With r²SCAN0, we obtain for ordered Sc$_{0.75}$Al$_{0.25}$N (space group P$\bar{4}$3m) an average volume per atom of 13 A^3/atom. Calculations on CoPd$_{2}$Ni (space group R3m) with PET-OMat-S (machine-learned potential) yield an average volume per atom of 13 A^3/atom. Calculations on Mn$_{3}$Cr$_{7}$FeSi$_{5}$ (space group R3m) with PBEsol (remark: doubtful) yield an average volume per atom of 11 A^3/atom. In the lab, IrO2 (P42/mnm) shows a volume of 10.68 Å³/atom (diffraction). Calculations on IrO$_{2}$ (space group P4$_{2}$/mnm) with r2SCAN yield an average volume per atom of 11 A^3/atom. Calculations on Al₄GaInP₆ (space group P1) with GFN1-xTB (tight binding) yield an average volume per atom of 22 A^3/atom. With HSE06+D3(BJ), we obtain for Ca$_{2}$SCl$_{2}$ (space group R$\bar{3}$m) an average volume per atom of 25 A^3/atom. With PBEsol, we obtain for GaAl$_{3}$P$_{2}$Sb$_{2}$ (space group Cm) an average volume per atom of 24 A^3/atom. Calculations on Sr$_{2}$TiRuO$_{6}$ (space group Fm$\bar{3}$m) with PBEsol yield an average volume per atom of 12 A^3/atom. Calculations on CsKCd$_{2}$Sb$_{2}$ (space group P$\bar{3}$m1) with HSE06 yield an average volume per atom of 38 A^3/atom. Experiment gives NiSi (Pnma) a volume of 12.09 Å³/atom (diffraction). Calculations on B20 NiSi (space group P213) with r2SCAN yield an average volume per atom of 11 A^3/atom. Calculations on Li$_{3}$AgBi$_{4}$Zr$_{2}$O$_{8}$Se$_{4}$ (space group C222) with PBEsol yield an average volume per atom of 16 A^3/atom. Calculations on Zn$_{2}$Hg$_{2}$SeTe$_{3}$ (space group Cm) with r2SCAN yield an average volume per atom of 30 A^3/atom. Calculations on Ag$_{2}$SnSi$_{3}$As$_{6}$ (space group P1) with PET-MAD-S 1.6 (machine-learned potential) yield an average volume per atom of 24 A^3/atom. With r2SCAN, we obtain for ordered Sn$_{0.5}$Si$_{0.5}$O$_{2}$ (space group P6$_{3}$mc) an average volume per atom of 22 A^3/atom. With SevenNet-l3i5 (machine-learned potential), we obtain for TiVO$_{4}$ (space group P2$_{1}$/m) an average volume per atom of 17 A^3/atom. When MgYAg (P-62m) is measured, the volume is 23.37 Å³/atom (diffraction). With PET-OMat-S (machine-learned potential), we obtain for MgYAg (space group P$\bar{6}$2m) an average volume per atom of 24 A^3/atom.